Calculated properties

Compound; Symmetry; System; measured; Functional; V/N [Å³ per atom]
ordered CoGa0.5Al0.5; P4/mmm; -1% (110) biaxial strain; -; PET-MAD-S 1.6 (machine-learned potential); 11.2
CuPt7; Fm-3m; uniaxial strain ε = -0.5% along [110]; unstrained CuPt7 (Fm-3m): volume 14.77 Å³/atom (diffraction); PET-OMAD-S (machine-learned potential); 14.6
MnFeNi6; P4/mmm; -0.8% (001) biaxial strain; -; DFT (LDA); 10.2
ordered Sn0.0625Ge0.0625Si0.875; P-42m; -; -; PET-OMAD-S (machine-learned potential); 20.9